DFT results

At the DFT-r2SCAN level, Ba$_3$Tb$_4$O$_9$ (R32) shows a formation enthalpy of -3.5 eV/atom.
According to DFT-HSE06, MgBeMn$_2$Ga$_4$Mo$_3$O$_{16}$ (P3m1) has a formation enthalpy of -2.1 eV/atom.
According to DFT-r2SCAN, Cs$_2$CeO$_3$ (Cmc2$_1$) has a formation enthalpy of -2.5 eV/atom.
According to r2SCAN+U, KDy2CuO4 (P2/m) has a formation enthalpy of -2.9 eV/atom.
According to r2SCAN+rVV10, Ca$_4$SbBr$_5$ (P2/m) has a formation enthalpy of -2.0 eV/atom.
At the DFT-r2SCAN level, Be$_2$WSiN$_4$ (R3m) shows a formation enthalpy of -1.0 eV/atom.
According to DFT-r2SCAN, ScNb$_4$C$_4$N (I4/mmm) has a formation enthalpy of -0.9 eV/atom.
Measurements on CaNb2O6 (Pbcn) find a formation enthalpy of -2664 kJ/mol (powder, 298.15 K). According to DFT-r2SCAN, fersmite (CaNb$_2$O$_6$) has a formation enthalpy of -3.1 eV/atom.
At the DFT-r2SCAN level, MgTiN$_2$ (R$\bar{3}$m) shows a formation enthalpy of -1.6 eV/atom.
According to r2SCAN+U, Sr$_2$MnTiO$_6$ (Fm$\bar{3}$m) has a formation enthalpy of -3.0 eV/atom.
At the DFT-r2SCAN level, Sc$_3$ZrN$_4$ (R$\bar{3}$m) shows a formation enthalpy of -2.2 eV/atom.
According to r2SCAN+rVV10, NbTe$_3$ (Cmcm) has a formation enthalpy of -0.4 eV/atom.
According to DFT-HSE06, InAl4N5 (Pna21) has a formation enthalpy of -1.2 eV/atom.
At the DFT-r2SCAN level, Rb$_3$C$_6$F$_2$ (R$\bar{3}$m) shows a formation enthalpy of -1.1 eV/atom.
At the DFT-r2SCAN level, CaPtO$_3$ (P2$_1$/m) shows a formation enthalpy of -1.8 eV/atom.
Experimentally, GaP (zincblende, F-43m) has a formation enthalpy of -100.4 kJ/mol (298.15 K). According to DFT-r2SCAN, GaP (P4$_2$/mnm) has a formation enthalpy of -0.4 eV/atom.
At the DFT-r2SCAN level, O3-NaTiO2 (R-3m) shows a formation enthalpy of -2.7 eV/atom.
At the DFT-r2SCAN level, BaCd$_{17}$Pb (R3m) shows a formation enthalpy of -0.1 eV/atom.
According to r2SCAN+rVV10, monoclinic TaTe$_2$ (C2/m) has a formation enthalpy of -0.4 eV/atom.
At the DFT-r2SCAN level, ErFe2B2C (I4/mmm) shows a formation enthalpy of -0.4 eV/atom.
At the DFT-r2SCAN level, CoRu$_3$Ga$_4$ (Im$\bar{3}$m) shows a formation enthalpy of -0.3 eV/atom.
At the DFT-r2SCAN level, CaDy$_3$Mn$_4$B$_{16}$ (Pm) shows a formation enthalpy of -0.6 eV/atom.
At the DFT-r2SCAN level, CaLu$_4$Hf$_3$N$_8$ (R$\bar{3}$m) shows a formation enthalpy of -2.0 eV/atom.
As measured, Ca3N2 (Ia-3) has a formation enthalpy of -439.6 kJ/mol (298 K). At the DFT-r2SCAN level, Ca3N2 (Ia-3) shows a formation enthalpy of -1.0 eV/atom.
At the DFT-r2SCAN level, LiAgAl2S4 (I-4) shows a formation enthalpy of -1.2 eV/atom.
According to r2SCAN+rVV10, Cs$_2$GaSb$_2$ (Pnma) has a formation enthalpy of -0.6 eV/atom.
At the DFT-r2SCAN level, NaCaI$_3$ (Fddd) shows a formation enthalpy of -1.7 eV/atom.
At the r2SCAN+rVV10 level, Ti$_2$N$_2$BrF (P4/nmm) shows a formation enthalpy of -2.1 eV/atom.
According to r2SCAN+rVV10, MoReS$_3$Cl (P$\bar{1}$) has a formation enthalpy of -0.9 eV/atom.
According to r2SCAN+rVV10, Pt$_2$SnSiSe$_2$ (P2$_1$) has a formation enthalpy of -0.7 eV/atom.
According to r2SCAN+U, Cu$_2$Zn$_3$O$_5$ (I$\bar{4}$m2) has a formation enthalpy of -1.3 eV/atom.
At the DFT-r2SCAN level, Pt6AsS11 (P2/m) shows a formation enthalpy of -0.4 eV/atom.